First-principles data

Formula & Space group & Case & measured & Functional & Result \\
\hline
HfZr3O8 & Pmm2 & neutral O vacancy (site 6 of 6), 24-atom cell, from the pure elements & - & r2SCAN & defect formation energy 6.32 eV \\
rock-salt calcium telluride(001) slab & Fm$\bar{3}$m, #225 & 9.4-Å-thick slab & bulk CaTe (Fm-3m): optical gap 4.1 eV & PBEsol & calculated band gap 1.67 eV \\